Bi2O5Sr2 [Pnma] by rVV10 => formation enthalpy -2.13 eV per atom
B2 IrZr by DFT (PBE) => formation enthalpy -0.79 eV per atom
AgInTe2 [I-42d] by B3LYP => formation enthalpy -0.47 eV per atom [observed: formation enthalpy = -115 kJ/mol (at 298 K, by electromotive force measurements)]
kesterite Cu2GeS4Zn [I-4] by optB86b-vdW => formation enthalpy -0.49 eV per atom